First-principles data

monoclinic MoO2Cl2 (molybdenum dichloride dioxide) (space group Cc, no. 9) by LDA → calculated bandgap energy 1.9 eV
CdSn3Se4 (space group R-3m) by WC (remark: doubtful: it includes the strain energy of another functional's geometry) → formation energy from the elements -0.5 eV per atom
2H epsilon-gallium selenide, Mg_Ga center (site 1 of 2), on 1 of 16 sublattice sites by HSE06+D3(BJ) → calculated widest band gap in the vicinity of the Fermi level 1.248 eV, calculated HOMO-LUMO gap 0.000 eV [measured: undoped GaSe (P-6m2): band gap = 2.0 eV (300 K)]
M'-lutetium tantalate, Mo_Lu center, on 1 of 4 sublattice sites by DD-PBE0 → calculated HOMO-LUMO gap 3.421 eV, total magnetic moment per cell 3 μ_B, max. atomic spin moment m_s 2.501 μ_B
monoclinic Al3N6Sc2Y (space group P2/m, no. 10) by HSE06 → calculated bandgap energy 1.9 eV
Sc2PdCu (space group P4/mmm), (110) surface, 9.2 Å film by r²SCAN+SOC (remark: doubtful) → DOS within ~0.2 eV of E_F 0.716 states/eV per atom
Ag7Sn (space group Fm-3m), Pb substituting for Sn, 1 in 4 by optB86b-vdW (remark: doubtful: it includes the strain energy of another functional's geometry) → ΔE_sub 0.6 eV
tetragonal MoTaW2 (space group P4mm, no. 99), Va_Mo⁰ center, 32-atom cell, chemical potentials of the pure elements by PBEsol → ΔE_f 4.0 eV
trigonal AlPSSi (space group P3m1, no. 156), atomically thin sheet, 3-layer by r²SCAN+D3(BJ) (remark: doubtful: the gap is so narrow that the bands may be inverted) → orientationally averaged effective hole mass (harmonic average) 4.117 m_e
orthorhombic Ba3Se3SrTe (space group Pmmm, no. 47) by PBEsol → θ_D from elastic constants 211.5 K
rhombohedral Al2As3Ga4N3 (space group R3, no. 146) by SevenNet-l3i5 (machine-learned potential) → second-order elastic constant C44 16.45 GPa, maximum phonon frequency at Γ (simulation cell) 527.1 cm⁻¹, ν_VRH 0.361, empirically predicted hardness H_V 2.523 GPa, polycrystalline P-wave velocity 3.947 km/s, shear sound speed (polycrystalline) 1.839 km/s
CuAl2-type AgIn2, Ti_In center, on 1 of 16 sublattice sites by r²SCAN+rVV10 → DOS within ~0.4 eV of E_F 0.432 states/eV per atom, spin polarisation in the vicinity of the Fermi level 12.11 %, total magnetic moment per cell 1.64 μ_B, max. atomic spin moment m_s 1.448 μ_B
orthorhombic GeNiZr(010) slab (space group Pnma, no. 62), 7.7 Å thick film by HSE06 (remark: doubtful: it includes the strain energy of another functional's geometry) → surface energy per unit area 2.3 J/m2
orthorhombic I2Nb5Se24Ta (space group Cccm, no. 66) by PBEsol → formation energy from the elements -0.6 eV per atom
double perovskite CoNbO6Sr2 (space group Fm-3m, no. 225), Nb_Co⁰ center, supercell size: 40 atoms by PBEsol+DMFT → largest screened d-shell local moment in the paramagnetic phase 3.729 μ_B, maximum instantaneous local moment of a d shell 3.766 μ_B
F6RbTe, (11-20)-oriented slab, roughly 8 angstroms thick, using the ordered phase's crystallographic axes by LDA (remark: doubtful: the average over energy may be far from the value at the Fermi level itself, and can even change the other way) → DOS within ~0.2 eV of E_F 0.625 states/eV per atom